First-principles data

La3AlO [Pm-3m], (1 0 0) face by r2SCAN+rVV10 => surface energy 1.05 J/m²
AlPO4 (aluminium phosphate) [I4/m] by r2SCAN+rVV10 => formation energy -2.85 eV per atom [observed: AlPO4 (phase not stated): formation enthalpy = -1733 kJ/mol (298 K)]
Co3Ni4H3 [R-3m] by DFT-r2SCAN => bulk modulus 205 GPa
ScRuIr5SnB [Imm2] by DFT-r2SCAN => volume 14.4 Å³ per atom
BaMg2Sn [P4/nmm] by DFT-r2SCAN => volume 30.7 Å³ per atom
Ba3LaMo3O12 [P-1] by r2SCAN+U => gain of a spin spiral over the lowest collinear order 1.6 meV per magnetic atom, twist of the spin spiral 183 ° per nm, period of the spin spiral 20 Å, angle from collinear of the spiral's nearest spins that turn 79 °
La9Ni5O19 [Fmm2] by r2SCAN+U => largest atomic moment 1.61 μB, magnetisation 0.00 T, lead of parallel spins over the best other order -5 meV per magnetic atom
GeO2 (germania) [P2_1/c], (1 1 1) face by DFT-r2SCAN => surface energy 1.29 J/m²
Al2SiSe [I-42d], (1 0 3) face by DFT-r2SCAN => surface energy 0.89 J/m²
BaGeBi2 [I-42d] by r2SCAN+rVV10 => formation energy -0.39 eV per atom
Sc2Te3 (scandium(III) telluride) [R-3c] by r2SCAN+rVV10 => volume 30.1 Å³ per atom [observed: Sc2Te3 (Fddd): volume = 29.41 Å³/atom (298 K, diffraction)]
ordered Hf0.5Zr0.5Pt3 [R-3m] by DFT-r2SCAN => net magnetic moment 0.00 μB per atom